formula; space group; case; expt.; functional; V/N [Å³/atom]
FeRh2Zn; P4/mmm, #123; -; -; PBEsol; 13.1
BaZrF6; Fm-3m, #225; -; BaZrF6 (Cmme): volume 15.02 Å³/atom (293 K, diffraction); PBEsol; 24.0
Mg3ZnO4; Cmmm; -; -; PBEsol; 9.4
Pt5Au3; R-3m, #166; -; -; EAM (force field); 15.7
CoIr3; Pm-3m, #221; -; -; SevenNet-0 (machine-learned potential); 13.7
WPt7; I4/mmm; -; -; GFN1-xTB (tight binding); 17.2
Fe3ZnCd2; P4/mmm, #123; -; -; LDA; 13.5
La2AsPO8; I-4, #82; ε_[100] = +1%, uniaxial; -; PBEsol; 12.8
HfIr6Sn; Cmmm, #65; chemically ordered, P4/mmm; -; r2SCAN; 15.4
CS14; R-3m, #166; at a pressure of 2 GPa; CS14 (R-3m) at ambient pressure: volume 25.30 Å³/atom (diffraction); HSE06+D3; 23.3
In6NP4As; P3m1, #156; -; -; MACE-MPA-0 (machine-learned potential); 25.1
2H-TaTe2; -; -; TaTe2 (C2/m): volume 26.32 Å³/atom (diffraction); r²SCAN+D3(BJ); 27.4